DFT results

| formula | symmetry | system | theory | result | observed |
|---|---|---|---|---|---|
| Ag5F4Cl | I4/m | - | r²SCAN | formation energy per atom -1.05 eV per atom | - |
| Mn2Fe3In4 | P-3m1, no. 164 | under 12 GPa pressure | GGA-PBEsol | total magnetic moment per atom 1.29 μB per atom | - |
| C5FeO5 | C2/c | at 0.5 GPa | PET-OMat-S+D3(BJ) (machine-learned potential) | average volume per atom 14.9 Å³ per atom | C5FeO5 (C2/c) at ambient pressure: volume 16.01 Å³/atom (diffraction) |
| PdAgCuS4 | Imma, no. 74 | under 1.5 GPa pressure | r²SCAN | unit-cell parameter a 6.658 Å; unit-cell parameter b 7.056 Å; unit-cell edge length c 10.93 Å; mass density 5.255 g cm⁻³; mean nearest-neighbour (NN) spacing 2.342 Å; shortest Ag–neighbor distance in the first coordination shell 2.428 Å | - |
| HZO | P-4m2, no. 115 | +2.4% (001) biaxial strain | AM05 | me* 0.77 m₀ | - |
| C28H20N2O4 | C2/c, no. 15 | under 3 GPa pressure | PET-OMat-S+D3(BJ) (machine-learned potential) | average volume per atom 8.3 Å³ per atom | C28H20N2O4 (C2/c) at ambient pressure: volume 9.51 Å³/atom (123 K, diffraction) |
| Ag2Sn | Cmcm, no. 63 | - | LDA | density of electronic states g(E) within roughly 0.2 eV on either side of the Fermi level 0.320 states/eV per atom | - |
| nickel germanide | C2/m, no. 12 | +1.5% (001) biaxial strain | HSE06 | density of electronic states g(E) within roughly 0.2 eV on either side of the Fermi level 0.246 states/eV per atom; strain energy Es 5.047 meV/atom; mean in-plane stress (negative in compression) 4.086 GPa | - |
| Al5SiS4 | I4/m, no. 87 | - | HSE06 | theoretical bandgap 0.00 eV | - |
| rock-salt tin(II) sulfide | - | - | mBEEF | formation energy per atom -0.32 eV per atom | SnS (herzenbergite, Pnma): formation enthalpy -24 kcal/mol |
| PdNiInSn | P4mm, no. 99 | in the PdNiInBi lattice | LAK | density of electronic states g(E) within roughly 0.2 eV on either side of the Fermi level 0.396 states/eV per atom; Fermi-surface average of vF 6.592 10⁵ m/s | - |
| CsRb2AsO4 | I-42m, no. 121 | - | GGA-PBEsol | theoretical minimum direct energy gap 3.383 eV | - |